Calculations on orthorhombic MgCd$_2$ZnSe$_4$ [No. 38] (-1.2% uniaxial strain along [100]) with PET-OMAD-S+D3(BJ) (machine-learned potential) yield a strain energy per atom of 0.532 meV per atom and a σ$_{uniaxial}$ (tensile > 0) of -0.567 GPa. With DFT (PBEsol), we obtain for corundum-type In2O3 [R-3c] a ΔE$_f$ of -1.66 eV atom⁻¹. In the lab, it shows a formation enthalpy of -925.92 kJ/mol (α, 298 K). Calculations on Al3PAs2 [Cc] with DFT (PBE) (remark: doubtful: it includes the strain energy of another functional's geometry) yield a ΔE$_f$ of -0.53 eV atom⁻¹. With DFT (LDA), we obtain for orthorhombic HfTiV$_2$O$_8$ [No. 44] (+1.6% biaxial strain in the (001) plane) a net magnetic moment μ of 0.17 μB per atom. With DFT (r2SCAN), we obtain for L12 AuCu$_3$ (at 12 GPa) a density of states within about 0.2 eV of the Fermi energy of 0.231 states/eV per atom. Calculations on wurtzite InSb [No. 186] with DFT (LDA) (remark: doubtful) yield an elastic stiffness coefficient c$_{44}$ of 17.18 GPa, a Poisson's ratio ν$_H$ in the Hill approximation of 0.312, an empirically estimated Vickers hardness of 3.036 GPa, a speed of sound (longitudinal, polycrystalline) of 3.566 km s⁻¹, a S-wave velocity of the polycrystalline material of 1.865 km s⁻¹ and a Debye characteristic temperature from elastic data of 191.8 K. In experiments on InSb (F-43m), the Poisson's ratio is 0.298 (isotropic average of measured elastic constants), the longitudinal speed of sound is 3.8 km/s and the transverse speed of sound is 1.91 km/s (293 K). In experiments on InSb (sphalerite, F-43m), the Vickers hardness is 2.2 GPa (50 g load). In experiments on InSb (zinc blende, F-43m), the Debye temperature is 206 K (average value). Calculations on c-BP with GFN1-xTB (tight binding) yield a conduction-band effective mass of 0.52 m_0. Experiment gives BP (F-43m) an electron mass of 0.67 m_e (zincblende, 300 K). Calculations on tetragonal Cs$_2$AgSbI$_6$ [No. 123] with DFT (PBEsol) yield an a of 5.900 Å, a c of 12.07 Å, a calculated density of 4.966 g/cm³, a mean nearest-neighbor separation of 3.151 Å, a minimum first-shell distance around I of 2.950 Å and a longest I bond length in the first coordination shell of 3.057 Å. With rigid-ion Morse (force field), we obtain for Zn2SnSiO6 [R3] an isotropic shear modulus μ (Hill approximation) of 67.75 GPa, an E$_{VRH}$ of 177.9 GPa, an elastic stiffness coefficient c$_{11}$ of 325.5 GPa, an elastic stiffness coefficient c$_{12}$ of 140.5 GPa, an elastic stiffness coefficient c$_{13}$ of 67.74 GPa and an elastic stiffness coefficient c$_{33}$ of 255.7 GPa. Calculations on orthorhombic SrPbTi$_2$O$_6$ [No. 25] (at 4 GPa) with DFT (PBE) yield a computed energy gap of 2.10 eV. When Pb0.5Sr0.5TiO3 (alloy) is measured, the optical gap is 3.55 eV (film). With MS2, we obtain for Ge2COS [Cc] (+1.5% biaxial strain in the (001) plane) a conduction-band effective mass of 0.35 m_0. Calculations on tetragonal Mn$_2$Fe$_2$PtNi$_5$ [No. 99] with RPBE yield a net magnetic moment μ of 1.61 μB per atom. With SCAN, we obtain for tetragonal ZnPbO$_2$ [No. 99] a computed minimum vertical band gap of 2.183 eV. With DFT (r2SCAN), we obtain for orthorhombic NiW [No. 25] a density of states within about 0.2 eV of the Fermi energy of 0.835 states/eV per atom. With DFT (PBEsol), we obtain for rock salt HfC a density of states within about 0.2 eV of the Fermi energy of 0.144 states/eV per atom, an isotropic shear modulus μ (Hill approximation) of 194.8 GPa, an E$_{VRH}$ of 466.1 GPa, an elastic stiffness coefficient c$_{11}$ of 556.3 GPa, an elastic stiffness coefficient c$_{12}$ of 105.0 GPa and an elastic stiffness coefficient c$_{44}$ of 176.7 GPa. Experiment gives it a shear modulus of 179 GPa (rock salt), a Young's modulus of 414 GPa, a C11 of 500 GPa (B1 NaCl, 298 K), a C12 of 114 GPa (B1 NaCl, 298 K) and a C44 of 180 GPa (B1 NaCl, 298 K). Calculations on trigonal ZnSiN$_2$ [No. 156] (+0.75% biaxial strain in the (0001) plane) with DFT (PBEsol) yield a mean atomic volume of 10.6 A^3/atom. With DFT (PBE), we obtain for tetragonal ZnNb$_2$Se$_6$ [No. 136] a mean atomic volume of 23.9 A^3/atom. Calculations on monoclinic RuCo$_2$NiSi$_8$ [No. 8] with MACE-MPA-0 (machine-learned potential) yield a compression modulus of 172 GPa. Calculations on orthorhombic Ge$_3$Si$_3$N$_8$ [No. 44] (+3% biaxial strain in the (001) plane) with PBE0@PBE yield a computed energy gap of 3.78 eV. Calculations on hexagonal CO$_2$ [No. 180] with B3LYP yield a computed minimum vertical band gap of 8.870 eV. Calculations on trigonal CdF$_2$ [No. 164] with DFT (LDA) yield a mean atomic volume of 12.0 A^3/atom. When CdF2 (Fm-3m) is measured, the volume is 13.03 Å³/atom (diffraction). Calculations on InVC2 [P3m1] with DFT (PBEsol) yield a computed energy gap of 0.00 eV. Calculations on hexagonal Zr$_5$CuPb$_3$ [No. 193] with DFT (r2SCAN) yield a mean atomic volume of 21.9 A^3/atom. Calculations on hexagonal WS$_2$ (+3% biaxial strain in the (0001) plane, other dimensions held) with GFN1-xTB (tight binding) yield a lowest q = 0 optical phonon frequency ν$_{opt}$ (minus sign if imaginary) of 20.22 1/cm.